Crystal & Symmetry & System & Method & Remark & Result & experiment \\
\hline
Li$_6$NBr$_3$ & R$\bar{3}$ & - & HSE06+D3 & - & mean atomic volume 16 Å³/atom & Li6NBr3 (Fm-3m): volume 17.59 Å³/atom (diffraction) \\
MgNiO$_3$ & R$\bar{3}$ & gap: HSE06, wavelength: 589, thickness: 500 & r2SCAN with independent particles and HSE06's gap, where absorption reaches 1 per μm & by direct transitions alone, 0.07 eV above the indirect gap & optical absorption edge taken at α = 1 μm⁻¹ 3.19 eV & - \\
SrAgPb & P6$_3$/mmc & - & r2SCAN+rVV10 & - & magnetic moment 0.0 μ_B/atom & - \\
Zr6TcPb2 & P-62m & - & anisotropic Eliashberg theory in PBEsol & - & superconducting critical temperature T$_c$ (anisotropic Migdal–Eliashberg) 4.4 K & - \\
ZrSF & Pmmn & - & r2SCAN+rVV10, for the best-conducting or the mean polarisation & - & lowest plasmon energy (best-conducting or mean polarization) 3.00 eV & - \\
CsLa2CuTeS3 & Cmcm & - & PBEsol, at 300 K with vibrations & - & atomic volume at 300 K with phonon contributions (PBEsol) 29.09 Å³/atom & - \\
Rb$_2$ZrV$_2$O$_8$ & P$\bar{3}$ & - & r2SCAN, averaged at 300 K & - & average hole effective mass 14.86 m_0 & - \\
LuAlF$_6$ & P2$_1$/m & - & DFT (r2SCAN) & - & heat of formation -4.1 eV/atom & - \\